Compound; Symmetry; Case; lab value; Method; Remark; Result
AlNdH6; R-3m; -; -; DFT (LDA); not the ground state; largest spin moment on one atom 3.032 μB
MgCuLuAs2; P3m1; -; -; PET-MAD-S 1.6 (machine-learned potential); -; volume 20 Å³ per atom
ordered Hf0.5Zr0.5O2; I4_1/a; ε_biax = -1% in the (001) plane; Hf0.5Zr0.5O2 (orthorhombic Pca2_1 (ferroelectric), Pca21): static permittivity 32 (film, 10 nm, 300 K, capacitance-electric field measurement); DFT-PBEsol; -; static dielectric constant 43
W5Ta; C2/m; -; -; HSE12s; without LO-TO splitting; highest zone-center phonon frequency 232 cm⁻¹